{"formula": "Sr3Fe2O6", "sg": "Imm2, orthorhombic", "xc": "r2SCAN+U", "cell volume per atom [Å³/atom]": 13.7}
{"formula": "CaMgPb", "sg": "F-43m, cubic", "xc": "r2SCAN", "cell volume per atom [Å³/atom]": 30.9}
{"formula": "CsBa2Ta3O8S2", "sg": "P4/mmm, tetragonal", "xc": "PBE", "cell volume per atom [Å³/atom]": 17.9}
{"formula": "Mn2InO4", "sg": "Imma", "xc": "r2SCAN+rVV10", "cell volume per atom [Å³/atom]": 11.9}
{"formula": "LiIn5S4", "sg": "F-43m, cubic", "xc": "PBE", "cell volume per atom [Å³/atom]": 37.9}
{"formula": "BiCuSCl2", "sg": "Cmcm, orthorhombic", "experiment": "volume 21.81 Å³/atom (diffraction)", "xc": "r2SCAN+rVV10", "cell volume per atom [Å³/atom]": 21.4}
{"formula": "Nb4NiB5", "sg": "Cmcm", "xc": "PBE", "cell volume per atom [Å³/atom]": 10.8}
{"formula": "NaSbF6", "sg": "Fm-3m", "experiment": "volume 17.13 Å³/atom (diffraction)", "xc": "HSE06", "cell volume per atom [Å³/atom]": 18.5}